First-principles data

vdW-DF-C09 gives Hf3ZrMoWN6 (R3, #146) a DOS near EF (about ±0.4 eV) of 0.406 states/eV per atom.
PBEsol gives VMnAlB2(010) (Amm2, #38) (4.4 Å slab) (remark: doubtful) a mean nearest-neighbour distance of 1.980 Å, a film thickness t from the outermost nuclear positions of 2.985 Å and a shortest interatomic distance d_min of 1.720 Å.
PBE+D3(BJ) gives the (110) surface of C (Fd-3m) (6.3 Å film, hydrogen-capped) an E_vac − E_CBM of 1.05 eV.
WC gives the (11-20) surface of ScAlN2 (R-3m) (6.1 Å film) (remark: doubtful: it includes the strain energy of another functional's geometry) a surface formation energy of 2.85 J/m².
PBEsol predicts that SrCu2O3 (Cmmm, #65) has a DOS near EF (about ±0.4 eV) of 0.301 states/eV per atom.
PBE predicts that Mg2CdZnO4(11-20) (R3m, #160) (4.7 Å slab) has a VBM depth below vacuum of 5.27 eV.
Experimentally, LaLuO3 (Pnma) has an optical gap of 5.6 eV (at an unstated temperature, on a single crystal). HSE06@PBE gives LaLuO3 (P2_1/m, #11) a calculated bandgap energy of 5.87 eV.
r2SCAN predicts that SnGeSi (P3m1, #156) has a DOS near EF (about ±0.4 eV) of 0.041 states/eV per atom.
LDA gives the neutral copper self-interstitial in AgCu7O4 (P2/m, #10) (24-atom supercell, referenced to the pure elements) (remark: doubtful: it includes the strain energy of another functional's geometry) a defect formation enthalpy ΔHf of 1.43 eV.
HSE06 gives In3GaAs2Sb2(010) (Cm, #8) (6.6 Å slab) a calculated bandgap energy of 0.84 eV.
PBEsol gives TiV3O8(001) (Immm, #71) (9.8 Å slab) a net spin moment of 0.25 μ_B/atom.
PBE predicts that the (10-10) surface of CuNiTe2 (P-3m1) (14.3 Å film) has an electron work function of 4.80 eV.
Experimentally, undoped TiO2 (anatase, I41/amd) has a band gap of 3.18 eV. PBEsol predicts that nitrogen on the oxygen site in TiO2 (P6_222, #180) (with 16.7% nitrogen) has a calculated largest energy gap near the Fermi level of 2.105 eV and a calculated occupied-unoccupied gap of 0.000 eV.
PBE+D3(BJ) gives a two-dimensional (2D) nanosheet of WMoSe4 (Pmmn, #59) (2-layer-thick film) an orientationally averaged effective hole mass (harmonic average) of 1.260 m_0.
PBE+D3 gives SnSiO4(010) (Cmmm, #65) (12.9 Å slab) a VBM depth below vacuum of 7.29 eV.
Measurements on In2O3 (cubic, Ia-3) find a band gap of 2.8 eV. PBEsol predicts that rhombohedral In2O3 has a calculated lowest direct band-gap energy E_dir of 0.935 eV.
AM05 gives face-centered cubic Ir(001) (9.7 Å slab) a DOS near EF (about ±0.2 eV) of 1.070 states/eV per atom.
PBEsol predicts that Fe2Mn (I4/mmm, #139) (remark: doubtful) has a mean atomic volume of 10.4 Å^3/atom.
PBEsol gives Ga substituting for Si (site 7 of 8) in Si4GeC (Pm) (1 in 24) a cell parameter a of 7.461 Å, a unit-cell edge length b of 3.201 Å, a c-axis length of 8.482 Å, an average distance from the dopant atom to the nearest neighboring atom of 2.038 Å and a volume change per atom of 0.823 %.
PBEsol gives a neutral O vacancy (site 2 of 6) in WReO6 (Cmmm) (24-atom cell, from the pure elements) a defect formation enthalpy ΔHf of 4.13 eV.
PBE predicts that scandium on the lutetium site in C15 LuFe2 (Fd-3m, #227) (with 25% scandium) has a DOS near EF (about ±0.4 eV) of 0.919 states/eV per atom, a degree of spin polarisation around EF of -5.51 %, a total magnetic moment per cell of 11.86 μB and a largest on-site spin moment of 1.774 μB.
PBEsol gives ZnGeN2(10-10) (R-3m, #166) (4.3 Å slab) an electron work function of 5.18 eV.
PET-MAD-S 1.6 (machine-learned potential) predicts that SnGe2SeTe2 (P3m1, #156) has a mean atomic volume of 28.3 Å^3/atom.
SCAN gives CuPt-ordered In2PAs(11-20) (R3m, #160) (6.3 Å slab) a VBM depth below vacuum of 5.26 eV.